DFT results

## rhombohedral WS$_2$, P = 0.5 GPa
HSEsol results
theoretical band gap: 1.49 eV
experimental value: WS2 (3R, R3m) at ambient pressure: optical gap = 2.07 eV

## CdSnTe$_2$ (space group R-3m, No. 166), with the lattice vectors of MgSnTe$_2$
hybrid DFT (HSE06) results
theoretical band gap: 0.00 eV

## Cs2SnCd2Te4 (space group C2/m), on the lattice of Rb2SnCd2Te4
hybrid DFT (HSE06) results
theoretical band gap: 1.38 eV

## NaY$_2$AgSe$_4$ (space group P2/m, No. 10), uniaxially strained by -1% along [010]
WC results
theoretical band gap: 1.45 eV

## double perovskite MgLa$_2$GeO$_6$, P = 20 GPa
PBE0 results
theoretical band gap: 6.72 eV

## Ni$_2$C (space group I4/mcm, No. 140), P = 8 GPa
r2SCAN+SOC results
theoretical band gap: 0.00 eV

## Al$_4$P$_3$As (space group I-42m, No. 121), uniaxially strained by -1.2% along [001]
DD-r2SCANH results
theoretical band gap: 2.26 eV

## ZnIn$_2$Se$_4$ (space group P-42m, No. 111), under biaxial strain of -1% in the (001) plane
DFT (PBEsol) results
theoretical band gap: 0.91 eV
experimental value: unstrained ZnIn2Se4 (phase not stated): band gap = 1.82 eV (single crystal, photoelectric measurements)

## BaCaAgAu2 (space group I-4m2)
MS2 results
theoretical band gap: 0.00 eV

## YAl$_3$O$_6$ (space group R3, No. 146), uniaxially strained by +2.25% along [0001]
SCAN+rVV10 results
theoretical band gap: 5.91 eV

## Ga$_2$AlN$_3$ (space group P3m1, No. 156), uniaxially strained by +2% along [0001]
hybrid DFT (HSE06) results
theoretical band gap: 3.45 eV
experimental value: Ga2AlN3 (alloy, P63mc): band gap = 4.09 eV (film, photoluminescence peak)

## NbTiCN (space group P2/m, No. 10), with the lattice vectors of VTiCN
HISS results
theoretical band gap: 0.00 eV

## Cs$_2$S (space group Fm-3m, No. 225)
DFT (PBEsol) results
theoretical band gap: 2.05 eV

## Sb$_4$Se$_4$BrCl$_3$ (space group P3m1, No. 156)
HSE06+D3(BJ) results
theoretical band gap: 1.44 eV

## Cr$_8$Al$_3$B (space group P422, No. 89)
PBEsol+DMFT results
theoretical band gap: 0.00 eV

## In$_2$GaAl$_2$N$_5$ (space group R3m, No. 160), +2% strain along [1-100], no Poisson relaxation
DFT (LDA) results
theoretical band gap: 0.79 eV

## TiCd$_2$ (space group P6/mmm, No. 191)
rSCAN results
theoretical band gap: 0.00 eV

## CuC$_2$NH$_2$Br (space group P-1, No. 2), under biaxial strain of -1.2% in the (010) plane
HSE06+D3(BJ) results
theoretical band gap: 2.18 eV

## MoPt$_2$Ni (space group P4/mmm, No. 123)
SOGGA results
theoretical band gap: 0.00 eV

## Si2GeSn (space group Fmm2)
ωB97X results
theoretical band gap: 4.29 eV

## TaRuC (space group P-62m, No. 189), with the lattice vectors of ZrRuC
hybrid DFT (HSE06) results
theoretical band gap: 0.00 eV

## Pb$_3$Sn$_3$S$_2$Se$_4$ (space group P-3m1, No. 164)
hybrid DFT (HSE06) results
theoretical band gap: 0.20 eV

## AgCuAl$_4$ (space group P3m1, No. 156)
hybrid DFT (HSE06) results
theoretical band gap: 0.00 eV

## Ta3Tl (space group P4/mmm), at 1.5 GPa
HISS results
theoretical band gap: 0.00 eV

## Al$_3$B$_2$As$_5$ (space group R3m, No. 160), under biaxial strain of +2.4% in the (10-10) plane
r2SCANh results
theoretical band gap: 1.16 eV

## SnSi$_3$ (space group Imm2, No. 44), uniaxially strained by +1.6% along [001]
hybrid DFT (HSE06) results
theoretical band gap: 0.60 eV

## ScInAl$_2$N$_4$ (space group R3m, No. 160)
hybrid DFT (HSE06) results
theoretical band gap: 2.75 eV

## CdZn$_3$Se$_3$Te (space group Cm, No. 8), uniaxially strained by +1.5% along [001]
hybrid DFT (HSE06) results
theoretical band gap: 1.23 eV

## SnHfSi$_2$O$_8$ (space group Cmm2, No. 35)
DD-RSH-CAM results
theoretical band gap: 5.94 eV

## LaLuY$_2$O$_6$ (space group Pm, No. 6), uniaxially strained by -1% along [100]
DD-RSH-CAM results
theoretical band gap: 6.65 eV

## WMo3Se4Te4 (space group P3m1), +3.38% shear strain between [1-100] and [11-20]
optB88-vdW results
remark: doubtful: the gap is so narrow that the bands may be crossed or inverted
theoretical band gap: 0.11 eV

## Li2GeSe3 (space group Imm2), +2% biaxial strain in the (001) plane
hybrid DFT (HSE06) results
theoretical band gap: 1.53 eV